compound  symmetry  system  expt.  theory  result
α-thallium metal  -  P = 2 GPa  Tl (P63/mmc) at ambient pressure: C33 52.8 GPa (single crystal, 300 K, ultrasonic pulse-echo), transverse speed of sound 480 m/s; Tl (hcp, P63/mmc) at ambient pressure: Poisson's ratio 0.454, longitudinal speed of sound 1630 m/s; Tl (hexagonal, P63/mmc) at ambient pressure: C44 7.3 GPa (single crystal, 298 K, adiabatic); Tl (α-Tl, hcp, P63/mmc) at ambient pressure: C13 29.9 GPa  DFT (PBEsol)  second-order elastic constant C13 39.67 GPa; second-order elastic constant C33 76.80 GPa; second-order elastic constant C44 11.33 GPa; νH 0.425; longitudinal sound velocity vl (polycrystalline) 2.142 km/s; shear sound speed (polycrystalline) 0.771 km/s
TaVC  P3m1, no. 156  -  -  DFT (PBEsol)  second-order elastic constant C13 131.2 GPa; second-order elastic constant C33 475.4 GPa; second-order elastic constant C44 98.49 GPa; direction-averaged Drude plasma frequency 2.579 eV; ħω_p,ab 2.515 eV; intraband plasma frequency ωp (E ∥ c) 2.703 eV
Ga2BP3  P3m1, no. 156  -  -  DFT (PBE)  second-order elastic constant C13 46.45 GPa; second-order elastic constant C33 225.1 GPa; second-order elastic constant C44 54.64 GPa; νH 0.239; Vickers hardness (empirical model) 8.875 GPa; longitudinal sound velocity vl (polycrystalline) 6.789 km/s
AlIrAgCu  P3m1  -  -  DFT (PBEsol)  second-order elastic constant C13 106.3 GPa; second-order elastic constant C33 296.2 GPa; second-order elastic constant C44 52.95 GPa; direction-averaged Drude plasma frequency 6.194 eV; ħω_p,ab 6.371 eV; intraband plasma frequency ωp (E ∥ c) 5.825 eV
InGaB2N4  I-4, no. 82  -  -  DFT (PBEsol)  second-order elastic constant C13 187.7 GPa; second-order elastic constant C33 301.4 GPa; second-order elastic constant C44 201.8 GPa; νH 0.247; longitudinal sound velocity vl (polycrystalline) 8.555 km/s; shear sound speed (polycrystalline) 4.960 km/s
CdZn2SeTe2  I-4m2, no. 119  -  -  DFT (PBEsol)  second-order elastic constant C13 42.40 GPa; second-order elastic constant C33 68.50 GPa; second-order elastic constant C44 27.65 GPa; νH 0.322; longitudinal sound velocity vl (polycrystalline) 3.704 km/s; shear sound speed (polycrystalline) 1.898 km/s
TiMo2  I4/mmm  -  -  DFT (PBEsol)  second-order elastic constant C13 128.3 GPa; second-order elastic constant C33 344.2 GPa; second-order elastic constant C44 73.69 GPa; νH 0.305; longitudinal sound velocity vl (polycrystalline) 6.235 km/s; shear sound speed (polycrystalline) 3.305 km/s
AlB2-type scandium diboride  -  P = 15 GPa  -  DFT (PBEsol)  second-order elastic constant C13 120.8 GPa; second-order elastic constant C33 459.9 GPa; second-order elastic constant C44 236.0 GPa; νH 0.149; longitudinal sound velocity vl (polycrystalline) 11.94 km/s; shear sound speed (polycrystalline) 7.669 km/s
InAl2P2As  I-4m2, no. 119  -  -  DFT (PBEsol)  second-order elastic constant C13 57.78 GPa; second-order elastic constant C33 108.1 GPa; second-order elastic constant C44 50.68 GPa; νH 0.280; Vickers hardness (empirical model) 5.852 GPa; longitudinal sound velocity vl (polycrystalline) 5.848 km/s
chalcopyrite lithium gallium ditelluride  I-42d, no. 122  P = 2 GPa  -  DFT (PBEsol)  second-order elastic constant C13 34.69 GPa; second-order elastic constant C33 49.83 GPa; second-order elastic constant C44 18.07 GPa; νH 0.357; longitudinal sound velocity vl (polycrystalline) 3.299 km/s; shear sound speed (polycrystalline) 1.554 km/s
wurtzite SiGe  P63mc  -0.8% biaxial strain in the (0001) plane  -  DFT (PBEsol)  second-order elastic constant C13 32.17 GPa; second-order elastic constant C33 196.4 GPa; second-order elastic constant C44 45.11 GPa; elastic strain energy 1.883 meV atom⁻¹; average in-plane stress (σxx + σyy)/2 (tensile > 0) -1.697 GPa; νH 0.226
Ga2InP3  P3m1  -  -  DFT (PBEsol)  second-order elastic constant C13 39.86 GPa; second-order elastic constant C33 158.4 GPa; second-order elastic constant C44 38.38 GPa; νH 0.261; Vickers hardness (empirical model) 6.586 GPa; longitudinal sound velocity vl (polycrystalline) 5.535 km/s
Ca2AsCl  R-3m, no. 166  -  -  DFT (PBEsol)  second-order elastic constant C13 20.80 GPa; second-order elastic constant C33 49.19 GPa; second-order elastic constant C44 19.33 GPa; νH 0.256; longitudinal sound velocity vl (polycrystalline) 4.545 km/s; shear sound speed (polycrystalline) 2.602 km/s
RhRu3  P-6m2, no. 187  -  -  DFT (PBEsol)  second-order elastic constant C13 182.3 GPa; second-order elastic constant C33 657.2 GPa; second-order elastic constant C44 160.7 GPa; direction-averaged Drude plasma frequency 7.517 eV; ħω_p,ab 8.027 eV; intraband plasma frequency ωp (E ∥ c) 6.375 eV
2H-SnS2  P-3m1  -2% biaxial strain in the (0001) plane  unstrained SnS2 (2H (also labelled 1T), trigonal berndtite, P-3m1): C33 39 GPa (single crystal, 295 K, rho*v_L^2 from time-domain Brillouin scattering velocity)  PBE+D3(BJ)  second-order elastic constant C13 14.29 GPa; second-order elastic constant C33 33.16 GPa; second-order elastic constant C44 9.64 GPa; elastic strain energy 9.113 meV atom⁻¹; average in-plane stress (σxx + σyy)/2 (tensile > 0) -3.218 GPa; νH 0.252
PdCuSn2  P-3m1, no. 164  -  -  DFT (r2SCAN)  second-order elastic constant C13 76.51 GPa; second-order elastic constant C33 164.6 GPa; second-order elastic constant C44 61.85 GPa; direction-averaged Drude plasma frequency 7.414 eV; ħω_p,ab 7.901 eV; intraband plasma frequency ωp (E ∥ c) 6.329 eV
AlBPSb  P3m1, no. 156  -  -  DFT (r2SCAN)  second-order elastic constant C13 30.69 GPa; second-order elastic constant C33 233.8 GPa; second-order elastic constant C44 46.86 GPa; νH 0.219; Vickers hardness (empirical model) 9.679 GPa; longitudinal sound velocity vl (polycrystalline) 6.630 km/s
Cd2BeSeTe2  I-4m2, no. 119  -  -  DFT (PBEsol)  second-order elastic constant C13 42.47 GPa; second-order elastic constant C33 73.95 GPa; second-order elastic constant C44 26.66 GPa; νH 0.325; longitudinal sound velocity vl (polycrystalline) 3.704 km/s; shear sound speed (polycrystalline) 1.886 km/s
beta-trilithium nitride  P6_3/mmc, no. 194  -  -  DFT (PBEsol)  second-order elastic constant C13 16.87 GPa; second-order elastic constant C33 180.5 GPa; second-order elastic constant C44 43.84 GPa; νH 0.218; longitudinal sound velocity vl (polycrystalline) 8.782 km/s; shear sound speed (polycrystalline) 5.276 km/s
4H-elemental silver  -  -  Ag (Fm-3m): longitudinal speed of sound 3.8 km/s, transverse speed of sound 1.61 km/s (polycrystal, 295 K); Ag (fcc, Fm-3m): Poisson's ratio 0.37  DFT (r2SCAN)  second-order elastic constant C13 72.41 GPa; second-order elastic constant C33 166.7 GPa; second-order elastic constant C44 25.36 GPa; νH 0.368; longitudinal sound velocity vl (polycrystalline) 3.717 km/s; shear sound speed (polycrystalline) 1.700 km/s
ordered Hf0.5Ti0.5N  R3m, no. 160  -  -  DFT (PBEsol)  second-order elastic constant C13 141.6 GPa; second-order elastic constant C33 339.3 GPa; second-order elastic constant C44 81.41 GPa; direction-averaged Drude plasma frequency 4.499 eV; ħω_p,ab 4.523 eV; intraband plasma frequency ωp (E ∥ c) 4.452 eV
AlB2-type magnesium diboride  -  -  Poisson's ratio 0.183 (ceramic, resonant ultrasound spectroscopy)  DFT (PBEsol)  second-order elastic constant C13 43.75 GPa; second-order elastic constant C33 261.0 GPa; second-order elastic constant C44 78.58 GPa; νH 0.179; longitudinal sound velocity vl (polycrystalline) 10.91 km/s; shear sound speed (polycrystalline) 6.824 km/s
ScInAlN3  P3m1, no. 156  -  -  DFT (PBEsol)  second-order elastic constant C13 99.82 GPa; second-order elastic constant C33 439.1 GPa; second-order elastic constant C44 112.4 GPa; νH 0.251; longitudinal sound velocity vl (polycrystalline) 8.044 km/s; shear sound speed (polycrystalline) 4.639 km/s
ordered InP0.5As0.5  R-3m, no. 166  -  -  DFT (PBEsol)  second-order elastic constant C13 62.46 GPa; second-order elastic constant C33 107.2 GPa; second-order elastic constant C44 45.84 GPa; direction-averaged Drude plasma frequency 6.703 eV; ħω_p,ab 6.652 eV; intraband plasma frequency ωp (E ∥ c) 6.805 eV